Simulation summary

Formula & Symmetry & System & Method & Remark & Atomic volume [A^3/atom] & experiment \\
\hline
Y$_8$Pd & P-62m & -2.4% equibiaxial strain in (0001) & DFT-PBEsol & - & 28 & - \\
Co$_4$Si & I4/m & all spins aligned parallel & WC & - & 10 & - \\
Mg5Zr3 & I4/mmm & -1.5% biaxial strain in the (001) plane & MS-PBEl & - & 22 & - \\
Sr$_2$Ca$_2$As$_2$Se & I4/mmm & 1 GPa & DFT-HSE06 & - & 31 & - \\
LiCoC4O4 & P-43m & at 2 GPa & DFT-HSE06 & - & 16 & - \\
As$_5$SbS$_4$Te$_5$ & P3m1 & - & rev-vdW-DF2 & - & 25 & - \\
antifluorite dipotassium hexachlororhenate & - & +3% uniaxial deformation along [001] & DFT-HSE06 & not the ground state & 28 & unstrained K2ReCl6 (Fm-3m): volume 26.64 Å³/atom (diffraction) \\
SOCl$_2$ (sulfurous dichloride) & P2$_1$/c & 2 GPa & r²SCAN+D3(BJ) & - & 20 & - \\
Li2MoF6 & P312 & -0.5% biaxial strain in the (0001) plane & DFT-PBEsol & - & 11 & unstrained Li2MoF6 (P42/mnm): volume 11.21 Å³/atom (diffraction) \\
CuCd$_2$ScTe$_4$ & I-42m & - & HSE03 & - & 33 & - \\
ZrTa$_2$Mo$_2$C$_5$ & C2/m & +3% equibiaxial strain in (100) & DFT-PBEsol & - & 11 & - \\
layered perovskite Sr2RuO4 & I4/mmm & - & MS1 & - & 14 & volume 13.56 Å³/atom (diffraction) \\